Calculated properties

[PBEsol] ordered CdS0.2Te0.8 (R3m, #160): E_f = -0.35 eV per atom
[HSE06@PBE] ordered W0.5Mo0.5S1.5Te0.5 (P3m1, #156): calculated E_g^dir = 1.502 eV
[PBEsol] NbWCo6 (P-6m2, #187), -1.2% biaxial strain parallel to (0001): relative change in the (0001) interplanar spacing = 0.771 %
[PBE] HfVN2 (P4/mmm, #123), [100] axis strained uniaxially by -3.6% (remark: not the ground state; doubtful): strain energy E_s = 16.52 meV atom⁻¹
[PBE] ordered In0.75Ga0.25Te0.5Se0.5 (F222, #22), +1.5% biaxial strain parallel to (010): mean atomic volume = 31.0 Å3/atom
[SevenNet-l3i5 (machine-learned potential)] Cu2Co3Ni3 (P4mm, #99): E_f = 0.03 eV per atom
[LDA] ordered Ta1.5Nb1.5Sn (R32, #155) (remark: doubtful: it includes the strain energy of another functional's geometry): E_f = -0.15 eV per atom
[LDA (VWN)] zinc telluride (ZnTe) (F-43m, #216), +2% biaxial strain parallel to (001): calculated E_g^dir = 0.920 eV; vs lab value: unstrained ZnTe (F-43m): band gap 2.26 eV (bulk)
[PBEsol] InGa2P3 (P3m1, #156): E_f = -0.30 eV per atom
[PBE] La3RuAl2O9 (P4/mmm, #123): mean atomic volume = 11.6 Å3/atom
[AM05] wurtzite gallium monoarsenide, [0001] axis strained uniaxially by +1.2% (remark: without LO-TO splitting): highest optical phonon frequency at Γ = 266 1/cm; vs lab value: GaAs (P63mc): highest zone-centre phonon 267 cm⁻¹ (nanostructure, Raman scattering at room temperature)
[r2SCAN] NiAs-type nickel bismuthide (P6_3/mmc, #194), [0001] axis strained uniaxially by +2% (remark: without LO-TO splitting): highest optical phonon frequency at Γ = 194 1/cm